DFT results

BiEuO<sub>4</sub> (#70) by r2SCAN+rVV10 (remark: the magnetic order is undecided) => largest site-resolved magnetic moment 5.95 μB, magnetization 0.00 T, magnitude of the spin polarisation of the Fermi-level density of states 0.0 %
verbeekite (palladium diselenide) by HSE06 => calculated band gap 0.5 eV; vs lab value: PdSe2 (orthorhombic, Pbca): band gap = 0.4 eV (polycrystal, thermal gap, p-type)
PdK<sub>4</sub>P<sub>2</sub>Cl<sub>2</sub> (#46) by r2SCAN+rVV10 => net magnetization 0.0 Bohr magnetons per atom
VBa<sub>2</sub>SeS<sub>4</sub> (#2) by HSE06 => calculated band gap 2.0 eV
Na<sub>3</sub>LaO<sub>4</sub> (#194) by r²SCAN => ρ 3.90 g/cm³, cohesive energy of the solid 4.30 eV per atom
M-YTaO4 (C2/c) by GGA-PBE => ρ 7.37 g/cm³, decomposition energy ΔE<sub>d</sub> (compound minus competing phases) 4 meV/atom, cohesive energy of the solid 7.39 eV per atom; vs lab value: YTaO4 (phase not stated): density = 7.5 g/cm³ (Nb-activated phosphor)
Ca2AuBi (Cmcm) by GGA-PBE => net magnetization 0.0 Bohr magnetons per atom
tetragonal yttrium oxide chloride by r²SCAN => E<sub>form</sub> -3.4 eV per atom; vs lab value: formation enthalpy = -1005 kJ/mol (powder, 298 K, solution calorimetry in 4 N HCl)
GaCu<sub>2</sub>Ca (#166) by GGA-PBEsol => net magnetization 0.0 Bohr magnetons per atom
Rb2CuAuCl6 (I4/mmm) by r2SCAN with spin-orbit coupling => spin splitting at the top of the valence band with the r2SCAN meta-GGA 0.000 meV, Rashba parameter at the VBM (r2SCAN) 0.00 eV Å, CBM spin splitting (r2SCAN) 0.000 meV, α<sub>R</sub> (CBM, r2SCAN) 0.00 eV Å, ΔE<sub>valley</sub> (VBM, r2SCAN) 0.000 meV
KSrP (F-43m) by r²SCAN => net magnetization 0.0 Bohr magnetons per atom
Ir<sub>7</sub>Sc<sub>4</sub>Si<sub>6</sub> (#229) by GGA-PBEsol => ρ 11.06 g/cm³, Fermi-level density of states 0.43 per eV per atom
Co<sub>2</sub>TlSbO<sub>6</sub> (#148), NM calculation by r2SCAN+rVV10 => average volume per atom 13 Å^3/atom
C15b Ni<sub>4</sub>MgY by GGA-PBE => net magnetization 0.0 Bohr magnetons per atom
zinc telluride (ZnTe), gap: HSE06, wavelength: 589, thickness: 500 by an independent-particle absorption spectrum with spin-orbit coupling (PBE, with HSE06's shift) => calculated SOC-included offset of the absorption edge above E<sub>g</sub> 0.03 eV, spread in the absorption edge across light polarizations with SOC 0.00 eV, optical absorption coefficient at 589 nm including spin-orbit coupling 1.49 per μm, maximum theoretical photovoltaic efficiency of a 500 nm thick absorber layer including spin-orbit coupling 20.1 %, refractive index at 589 nm including spin-orbit coupling 3.15, double refraction at a wavelength of 589 nm with spin-orbit effects included 0.000
PtLaBN (#129) by GGA-PBE => ρ 10.19 g/cm³, decomposition energy ΔE<sub>d</sub> (compound minus competing phases) 105 meV/atom, cohesive energy of the solid 6.43 eV per atom, Fermi-level density of states 0.32 per eV per atom